First-principles data

* M'-type YTaO₄: DFT-PBE volume 12.6 Å³ per atom [lab value: volume 12.22 Å³/atom (diffraction)]
* TlTaS3 (Pnma), on the r2SCAN structure: evGW0 calculated least direct gap 1.44 eV [lab value: optical gap 0.78 eV (at an unstated temperature)]
* defect chalcopyrite ZnGa₂S₄ (I4̄), at the r2SCAN geometry: HSE06 with spin-orbit coupling calculated least direct gap 3.51 eV
* BiMg₂VO₆ (Pnma): DFT-HSE06 calculated band gap 4.70 eV
* chalcopyrite AgAlS₂: DFT (LDA) energy of formation -0.79 eV per atom
* PdH (Fm3̄m): r2SCAN+D4 volume 8.4 Å³ per atom [lab value: volume 8.12 Å³/atom (diffraction)]
* Tl₆SeI₄ (P4/mnc): DFT-PBE lattice constant a 9.565 Å, lattice constant c 9.982 Å [lab value: a = 9.178, c = 9.675 Å (diffraction)]
* Na₂Ti₃O₇ (P2₁/m), at the r2SCAN geometry: mTASK calculated least direct gap 4.26 eV [lab value: optical gap 3.7 eV (pristine, undoped, UV-vis diffuse reflectance)]
* black orthorhombic CsPbI₃: vdW-DF-cx lattice constant a 9.064 Å, lattice constant b 12.463 Å, lattice constant c 8.200 Å [lab value: a = 10.455, b = 4.801, c = 17.773 Å (powder X-ray diffraction, on the paper's own axes)]
* YbIn₃ (Pm3̄m): optB88-vdW longitudinal speed of sound 3.03 km/s, transverse speed of sound 1.71 km/s, Debye temperature 193 K
* B1 NaCl: DFT-PBE volume 23.1 Å³ per atom [lab value: volume 22.43 Å³/atom (298 K, diffraction)]
* Na2SrGeS4 (R3c): rev-vdW-DF2 calculated least direct gap 2.49 eV [lab value: band gap 3.8 eV (powder, optical absorption edge)]
* Na₂Ti₆O₁₃ (C2/m), at the r2SCAN geometry: DFT-HSE06 calculated least direct gap 4.65 eV [lab value: band gap 3.5 eV (powder)]
* Re₂Al (I4/mmm): r2SCAN+D3 lattice constant a 2.975 Å, lattice constant c 9.518 Å [lab value: a = 2.98, c = 9.58 Å (powder)]
* zinc-blende HgSe (F-43m): optB88-vdW lattice constant a 6.247 Å [lab value: a = 6.07 Å (zinc blende, 300 K)]
* ZB InP: r2SCAN+rVV10 cohesive energy 3.45 eV per atom [lab value: cohesive energy 3.36 eV per atom (atomisation enthalpy)]
* Pd2MnSn (Fm-3m): HSE06+D3 net moment 1.13 μB per atom [lab value: saturation moment per atom 1.058 μB (saturation magnetisation)]
* 6H-perovskite Ba₃ZnSb₂O₉: HSEsol calculated least direct gap 4.41 eV
* Ta₂AlC MAX phase: DFT-HSE06 volume 14.2 Å³ per atom
* Tb4GaSbS9 (Aea2), on the r2SCAN structure: CAM-B3LYP (remark: 4f levels left out) calculated least direct gap 5.95 eV [lab value: band gap 2.44 eV (orthorhombic)]
* LaB₄ (P4/mbm): vdW-DF2 lattice constant a 7.398 Å, lattice constant c 4.249 Å [lab value: a = 7.324, c = 4.181 Å]
* hcp Gd (P63/mmc): B3LYP net moment 7.86 μB per atom [lab value: saturation moment per atom 7.55 μB (0 K)]
* SrHI₃O₉ (P2₁/c): r2SCAN+D4 volume 14.7 Å³ per atom
* Na2W2O7 (Cmce): HSE06, corrected for spin-orbit coupling energy of formation -2.16 eV per atom [lab value: formation enthalpy -574.8 kcal/mol (298 K)]
* alpha-Mg₃Sb₂, using the r2SCAN-rVV10 relaxed structure: DD-r2SCANH with spin-orbit coupling calculated band gap 0.78 eV [lab value: band gap 0.82 eV (0 K)]
* KFeO₂ (Pbca): rev-vdW-DF2 calculated least direct gap 1.64 eV
* YB6 (Pm-3m): vdW-DF2 longitudinal speed of sound 8.62 km/s, transverse speed of sound 4.65 km/s, Debye temperature 660 K [lab value: Debye temperature 706 K (CaB6-type cubic, single crystal, calorimetric, low-temperature specific heat)]
* Ru₂Si₃ (Pbcn): rVV10 volume 14.3 Å³ per atom [lab value: volume 13.45 Å³/atom (diffraction)]
* thortveitite-type Mn₂P₂O₇ (C2/m): DFT-PBE electronic permittivity 3.44
* Ti₃GeC₂ (P6₃/mmc): SCAN elastic constant C33 355 GPa, elastic constant C44 144 GPa, elastic constant C66 143 GPa
* Sr₄V₂O₄(Se₂O₅)(SeO₃)₄ (Fdd2), at the r2SCAN geometry: DD-r2SCANH with spin-orbit coupling calculated band gap 5.48 eV [lab value: band gap 2.66 eV (powder, UV-vis diffuse reflectance)]
* Bi2CdS4 (C2/m): MS2 volume 24.6 Å³ per atom